DFT results

compound & space group & case & observed & functional & remark & result \\
\hline
HfInNiPt & F$\bar{4}$3m & - & - & DFT-PBEsol & without LO-TO splitting & highest Γ-point phonon frequency 162 cm⁻¹ \\
Y3Rh9Sn3Si2 & P-62m & neutral Rh vacancy (12-fold site), 34-atom cell & - & r2SCAN+D3(BJ) & - & DOS within ~0.4 eV of E$_{F}$ 0.305 states/eV per atom \\
AlGa$_{2}$N$_{5}$Sc$_{2}$ & R3m & titanium at the scandium position (Ti$_{Sc}$) (site 2 of 2), 1-in-8 replacement & - & PET-OMat-S (machine-learned potential) & - & substitutional energy 0.91 eV \\
paraelectric SbSI & Pnma & Cd substituting for Sb, 1 in 8 & - & MACE-MPA-0 (machine-learned potential) & doubtful: it includes the strain energy of another functional's geometry & substitutional energy 0.09 eV \\
MgSc2Zn & P4/mmm & neutral Sc-on-Mg antisite, 32-atom cell, from the pure elements & - & DFT-PBEsol & - & E$_{form}$ 0.58 eV \\
SSb$_{2}$Sc$_{3}$ & P$\bar{3}$m1 & - & - & r2SCAN+SOC & - & computed VBM–CBM gap 0.00 eV \\
IrO$_{5}$W & Amm2 & neutral missing iridium atom (v$_{Ir}$), 28-atom supercell, elemental reference states & - & hybrid DFT (HSE06) & doubtful: it includes the strain energy of another functional's geometry & E$_{form}$ 2.53 eV \\
Cu5Si & P-62m & (10-10) surface, 11.4 Å film & - & hybrid DFT (HSE06) & - & computed VBM–CBM gap 0.00 eV \\
AlCuRhSc & F$\bar{4}$3m & palladium at the rhodium position (Pd$_{Rh}$), 1-in-8 replacement & - & HSEsol & - & DOS within ~0.4 eV of E$_{F}$ 0.414 states/eV per atom \\
MgSn5 & P-62m & (10-10) surface, 19.7 Å film & - & hybrid DFT (HSE06) & - & DOS within ~0.2 eV of E$_{F}$ 0.457 states/eV per atom \\
AgZn2Ga & P4/mmm & (110) surface, 9.6 Å film & - & mBEEF & doubtful: it includes the strain energy of another functional's geometry & surface energy γ 0.36 J/m² \\
BiK$_{2}$Na & P6$_{3}$/mmc & - & - & DFT (r2SCAN) & - & computed VBM–CBM gap 0.39 eV \\
BSe & Fmm2 & freestanding sheet, 4-layer stack & - & r2SCAN+D3(BJ) & - & IP 5.36 eV \\
CaN$_{6}$ & Fddd & arsenic at the nitrogen position (As$_{N}$) (2-fold site), 1-in-36 replacement & - & GW (G0W0 from r2SCAN) & - & computed largest eigenvalue gap in the neighborhood of the Fermi level 4.892 eV; computed energy separation between the highest filled and lowest empty states 4.892 eV \\
PbTe$_{2}$ & Pa$\bar{3}$ & (001) slab, film 11.4 angstroms in thickness & - & DFT (r2SCAN) & - & electron affinity χ 3.77 eV \\
In$_{12}$ScSr$_{3}$ & P4/mmm & neutral missing strontium atom (v$_{Sr}$) (site 1 of 2), 32-atom simulation cell & - & DFT (r2SCAN) & - & average outward displacement of the defect's nearest neighbors -0.172 angstrom; largest displacement magnitude among host-lattice atoms 0.263 angstrom \\
CoPd$_{3}$Si$_{4}$ & Pm & - & - & DFT (r2SCAN) & - & lattice parameter along the a axis 5.468 angstrom; cell parameter along the b axis 3.376 angstrom; lattice parameter c 6.023 angstrom \\
Ag3Zn2F8 & C2/m & (010) surface, 9.6 Å film & - & WC & doubtful: it includes the strain energy of another functional's geometry & surface energy γ 0.39 J/m² \\
AsSn$_{3}$Te$_{2}$ & P$\bar{1}$ & - & - & DFT-PBEsol & - & DOS within ~0.4 eV of E$_{F}$ 0.447 states/eV per atom \\
InN & F$\bar{4}$3m & chlorine at the nitrogen position (Cl$_{N}$), 1-in-16 replacement & - & DFT (r2SCAN) & doubtful: the moment doesn't fit the electron count, so bands are partly filled on this k-mesh & net μ$_{spin}$ per cell 0.559 μ_B; max. atomic spin moment m$_{s}$ 0.021 μ_B \\
Ge$_{2}$NSc$_{2}$Ti$_{2}$ & I4/mmm & (100) slab, film 4.0 angstroms in thickness & - & DFT (r2SCAN) & - & work function Φ 3.28 eV \\
BPt$_{2}$ & P6$_{3}$/mmc & fluorine at the boron position (F$_{B}$), 1-in-8 replacement & - & MS-PBEl & doubtful: it includes the strain energy of another functional's geometry & substitutional energy 2.00 eV \\
BaSe$_{2}$Zn & P4$_{2}$/m & - & - & DFT (LDA) & - & cell volume per atom 33.0 Å3/atom \\
O$_{3}$RuTi & P2$_{1}$/m & cadmium at the titanium position (Cd$_{Ti}$), 1-in-8 replacement & - & LDA+U & doubtful: a missing or small moment may come from starting with too little spin, or none & net μ$_{spin}$ per cell 0.000 μ_B; max. atomic spin moment m$_{s}$ 0.000 μ_B \\
Hg$_{5}$Te$_{8}$Zn$_{3}$ & P1 & neutral zinc-on-tellurium antisite (Zn$_{Te}$) (site 4 of 8), 32-atom simulation cell & - & DFT (LDA) & - & computed energy separation between the highest filled and lowest empty states 0.000 eV \\
Ag$_{3}$Mg & - & (0001)-oriented film, ≈7 Å thick, Ag → Cu substitution at the outermost Ag sites & - & WC & doubtful & DOS within ~0.2 eV of E$_{F}$ 0.628 states/eV per atom \\
BaB2PbO6 & R-3 & - & - & r2SCAN+rVV10 & - & computed largest eigenvalue gap in the neighborhood of the Fermi level 2.628 eV; computed energy separation between the highest filled and lowest empty states 2.628 eV \\
FeSn & Cmmm & - & FeSn (P6/mmm): band gap 0 eV (metallic, no gap) & PBEsol+DMFT & - & computed VBM–CBM gap 0.00 eV \\
HfNi$_{4}$Si$_{2}$ & P4$_{2}$/mnm & neutral hafnium-on-nickel antisite (Hf$_{Ni}$), 28-atom simulation cell & - & AM05 & - & DOS within ~0.4 eV of E$_{F}$ 0.686 states/eV per atom \\
HfFeRhAl & F-43m & (110) surface, 8.6 Å film & - & PBEsol+DMFT & - & computed VBM–CBM gap 0.00 eV \\
Fe7Co & I4/mmm & (100) surface, 9.9 Å film & - & DFT-PBEsol & - & work function Φ 4.98 eV \\
AgAu$_{2}$Sn & P4/mmm & cadmium at the silver position (Cd$_{Ag}$), 1-in-8 replacement & - & DFT-PBEsol & - & DOS within ~0.4 eV of E$_{F}$ 0.285 states/eV per atom \\